Compound & Space group & Case & Theory & Calculated band gap [eV] & lab value \\
\hline
enargite-type Cu3PSe4 & - & - & hybrid DFT (HSE06) & 1.29 & band gap 1.35 eV (optical band gap) \\
Si39C41 & Cm, No. 8 & - & hybrid DFT (HSE06) & 2.86 & - \\
LiCa3YMg3SeS7 & Cm & - & DFT (r2SCAN) & 2.76 & - \\
Be3Si3B2N8 & Pc, No. 7 & - & hybrid DFT (HSE06) & 6.24 & - \\
K2PbTi2O6 & I4/mmm, No. 139 & - & DD-r²SCANH with spin-orbit coupling & 3.77 & - \\
Cs2SnTeS4 & I4/mcm, No. 140 & - & hybrid DFT (HSE06) & 2.27 & - \\
CaSO3 & P2_1/c, No. 14 & - & hybrid DFT (HSE06) & 4.63 & - \\
ZnAl32Sn15Te16 & P-4 & - & HSEsol & 0.33 & - \\
YTh2GeSi4 & Amm2, No. 38 & - & hybrid DFT (HSE06) & 0.00 & - \\
Sr4Ta2O9 & P-3c1, No. 165 & - & hybrid DFT (HSE06) & 5.79 & Sr4Ta2O9 (cubic): band gap 4.81 eV (powder) \\
Ca4H5(NH)(NH2) & Cm, No. 8 & - & DD-r²SCANH & 3.41 & - \\
MoIn26SnP26 & F-43m, No. 216 & - & hybrid DFT (HSE06) & 0.45 & - \\
La3Mg2Be4P3N12 & C2 & - & hybrid DFT (HSE06) & 3.72 & - \\
Rh2InGe2 & P-3m1 & - & DFT-PBEsol & 0.00 & - \\
MoSi2N4 & R3m, No. 160 & - & hybrid DFT (HSE06) & 2.54 & MoSi2N4 (P-6m2): band gap 1.94 eV (film, 2D layer grown by CVD) \\
Sr3MgAu5 & Pmmn, No. 59 & - & DFT (r2SCAN) & 0.00 & - \\
BaSr2BiIBr2 & P4/mmm, No. 123 & - & hybrid DFT (HSE06) & 1.50 & - \\
YCdPSe & P3m1, No. 156 & - & r²SCAN+rVV10 & 1.45 & - \\
green phase BaY2CuO5 & - & - & DFT (r2SCAN) & 1.61 & - \\
MnCoNiGe & F-43m, No. 216 & - & DFT (r2SCAN) & 0.00 & - \\
Ac2MgGeO6 & R-3 & - & SCAN & 4.93 & - \\
CoO2 & R-3m & - & HSE06+D3 & 2.18 & - \\
Hf5Pt2Cu3In3Sn2 & P6_3mc, No. 186 & - & r²SCAN+rVV10 & 0.00 & - \\
Ba6Cm2Mo3O18 & R-3, No. 148 & - & r²SCAN+U & 1.38 & - \\
KCuZrTe3 & Cmcm, No. 63 & - & r²SCAN+rVV10 & 0.00 & - \\
Cr12As24H & Pm, No. 6 & spin-paired calculation & DFT (r2SCAN) & 0.00 & - \\
NaCoGa6 & P4/mmm, No. 123 & - & DFT (r2SCAN) & 0.00 & - \\
LiAlSn2F12 & P-1, No. 2 & - & DD-r²SCANH with spin-orbit coupling & 11.02 & - \\
Zr3Ti6SbO20 & P1, No. 1 & - & DD-r²SCANH with spin-orbit coupling & 2.59 & - \\
Cs4Fe5Ge4Si3O24 & P-1, No. 2 & - & r²SCAN+U & 0.77 & - \\
HgCdBe2Te4 & I-4 & - & hybrid DFT (HSE06) & 1.99 & - \\
Ba2CdO3 & Pnma, No. 62 & - & hybrid DFT (HSE06) & 2.27 & - \\